* cubic Al6 B1 Ga1 N8 (F$\bar{4}$3m, No. 216), under 6 GPa: DFT (PBEsol) volume 9.7 Å³ per atom
* WRu3N4 (P3m1): DFT (PBEsol) volume 10.9 Å³ per atom
* Hg5MgSe2Te4 (P3m1): MACE-MPA-0 (machine-learned potential) volume 34.7 Å³ per atom
* C-type Lu$_{2}$Si$_{2}$O$_{7}$, +1.5% (100) biaxial strain: DFT (PBEsol) volume 12.7 Å³ per atom [measured: unstrained Lu2Si2O7 (C2/m): volume = 12.51 Å³/atom (293 K, diffraction)]
* NiNbAl2 (P4/mmm): r2SCAN meta-GGA volume 14.3 Å³ per atom
* tetragonal Al1 B1 Ga1 In1 Sb4 (I$\bar{4}$, No. 82): PET-OMAD-S (machine-learned potential) volume 26.9 Å³ per atom
* ZrTi3S8 (P1): PET-OMAD-S (machine-learned potential) volume 17.9 Å³ per atom
* CsInRuH6 (P312): DFT-LDA volume 13.7 Å³ per atom
* orthorhombic Pt1 Ta1 (Cmcm, No. 63): DFT (PBEsol) volume 16.3 Å³ per atom
* rhombohedral Au1 Cl1 I1 Na1 (R3m, No. 160): r2SCAN meta-GGA volume 34.1 Å³ per atom
* cubic Ba2 O6 Sn1 Ti1 (Fm$\bar{3}$m, No. 225), under 1.5 GPa: BLYP volume 14.3 Å³ per atom
* SrAlF6 (Fm-3m), +1.2% biaxial strain in the (001) plane: PBEsol+D3(BJ) volume 18.8 Å³ per atom